Simulation summary

- tolbachite (copper(II) chloride): r2SCAN+rVV10 formation energy -0.80 eV per atom; vs experiment: formation enthalpy -0.7604 eV/atom (298 K)
- zinc arsenide [No. 137]: vdW-DF3-opt2 formation energy -0.12 eV per atom; vs experiment: formation enthalpy -136 kJ/mol
- cobalt gallate [No. 74]: HSE06+D3 lattice constant a 5.752 Å, lattice constant b 5.893 Å, lattice constant c 8.303 Å
- cubic boron arsenide [No. 216]: PBE0 bulk modulus 146 GPa; vs experiment: bulk modulus 148 GPa (cubic)
- LiH [Fm-3m]: r2SCAN0 calculated band gap 5.08 eV
- Bi2O2Se [I4/mmm]: revPBE calculated least direct gap 1.27 eV
- orthorhombic germanium monosulfide: OFR2 lattice constant a 10.436 Å, lattice constant b 3.607 Å, lattice constant c 4.380 Å; vs experiment: a = 10.494, b = 3.642, c = 4.305 Å (orthorhombic layered, single crystal, 300 K, single-crystal XRD, on the paper's own axes)
- Ba4B11O20F [Cmc21]: HSE06+D3 formation energy -2.86 eV per atom